Simulation summary

Crystal, Symmetry, Functional, Enthalpy of formation [eV per atom], lab value
AuSb₅Ti₃, "Pnma, No. 62", r²SCAN+rVV10, -0.40, -
Li3Te2, C2, r2SCAN, -1.06, -
F₈IY, "P2₁, No. 4", r²SCAN+rVV10, -2.78, -
lithium manganese dioxide, "P2₁/c, No. 14", r²SCAN+U, -2.14, "LiMnO2 (Pmmn): formation enthalpy = -839.4 kJ/mol (powder, 300 K)"